According to r2SCAN+rVV10, trigonal Sc2NaRb3Cl9 (space group P-3m1) has an atomic volume of 26.9 Å³ per atom.
According to r2SCAN, tetragonal Pd5MgCa4 (space group P4/mmm) has an atomic volume of 20.3 Å³ per atom.
According to r2SCAN+rVV10, tetragonal Np2BaCs2S7 (space group I4/mmm) has an atomic volume of 30.8 Å³ per atom.
According to r2SCAN+rVV10, monoclinic C20H14Br2 (space group P21/c) has an atomic volume of 10.1 Å³ per atom.
According to r2SCAN, monoclinic Ta2Ac5O12 (space group C2/m) has an atomic volume of 17.0 Å³ per atom.
At the r2SCAN+rVV10 level, cubic AgTmFr2Cl6 (space group Fm-3m) shows an atomic volume of 29.8 Å³ per atom.
According to r2SCAN+U+rVV10, triclinic Cr(NH3)2HP2O7·3H2O (space group P-1) has an atomic volume of 8.7 Å³ per atom.
According to r2SCAN+rVV10, orthorhombic Bi2ScKCs2 (space group Ibam) has an atomic volume of 44.0 Å³ per atom.
At the r2SCAN level, monoclinic Al3Pd2Sr2 (space group C2/m) shows an atomic volume of 22.6 Å³ per atom.
According to r2SCAN, orthorhombic CoWNb (space group Fddd) has an atomic volume of 14.6 Å³ per atom.
At the r2SCAN level, tetragonal ordered SrPt2Sn0.5Ge1.5 (space group P-4m2) shows an atomic volume of 20.5 Å³ per atom.
At the r2SCAN level, NiRh4 (space group R-3m) shows an atomic volume of 13.2 Å³ per atom.
According to r2SCAN, rhombohedral In3Pt2Li3 (space group R3m) has an atomic volume of 16.8 Å³ per atom.
At the r2SCAN level, orthorhombic Fe5B2 (space group Cmmm) shows an atomic volume of 9.7 Å³ per atom.
According to r2SCAN, MnTi4Se8 (space group R-3m) has an atomic volume of 22.0 Å³ per atom.
At the r2SCAN level, CaNi3Si2 (space group C2/m) shows an atomic volume of 14.6 Å³ per atom.
At the r2SCAN level, trigonal NpAcYO6 (space group P-31c) shows an atomic volume of 16.6 Å³ per atom.
At the r2SCAN+rVV10 level, monoclinic C5H5BBrF4N (space group C2/c) shows an atomic volume of 11.5 Å³ per atom. Experiment gives it a volume of 12.44 Å³/atom (273 K, diffraction).
According to r2SCAN+rVV10, monoclinic K2RbCs3H6 (space group C2/m) has an atomic volume of 27.1 Å³ per atom.
At the r2SCAN level, orthorhombic AuV15 (space group Pmmm) shows an atomic volume of 13.6 Å³ per atom.
According to r2SCAN+rVV10, PbBOF3 (space group P21/c) has an atomic volume of 11.7 Å³ per atom.
According to r2SCAN, orthorhombic PtGd3 (space group Pnma) has an atomic volume of 28.9 Å³ per atom.
At the r2SCAN level, tetragonal FeGeOTe (space group P4/nmm) shows an atomic volume of 18.3 Å³ per atom.
According to r2SCAN+rVV10, CdB3O3(OH)5·H2O (space group P-1) has an atomic volume of 8.2 Å³ per atom.
At the r2SCAN+rVV10 level, monoclinic SrNa4Ge2Se6 (space group C2) shows an atomic volume of 25.6 Å³ per atom.
According to r2SCAN+rVV10, Rb2USb2Se6 (space group C2/m) has an atomic volume of 33.0 Å³ per atom.
According to r2SCAN, orthorhombic Al3Ga8Sr3 (space group Immm) has an atomic volume of 20.9 Å³ per atom.
At the r2SCAN+rVV10 level, RbPbBi (space group Imm2) shows an atomic volume of 37.3 Å³ per atom.
According to r2SCAN, tetragonal Re3Sm2Si5 (space group P4/mnc) has an atomic volume of 16.9 Å³ per atom.
According to r2SCAN+U, orthorhombic PuCrIn2O8 (space group Cmmm) has an atomic volume of 12.3 Å³ per atom.
At the r2SCAN+rVV10 level, triclinic VFeSe3 (space group P1) shows an atomic volume of 21.5 Å³ per atom.
At the r2SCAN+rVV10 level, tetragonal BiCa2Ba2SbSe (space group I4mm) shows an atomic volume of 37.2 Å³ per atom.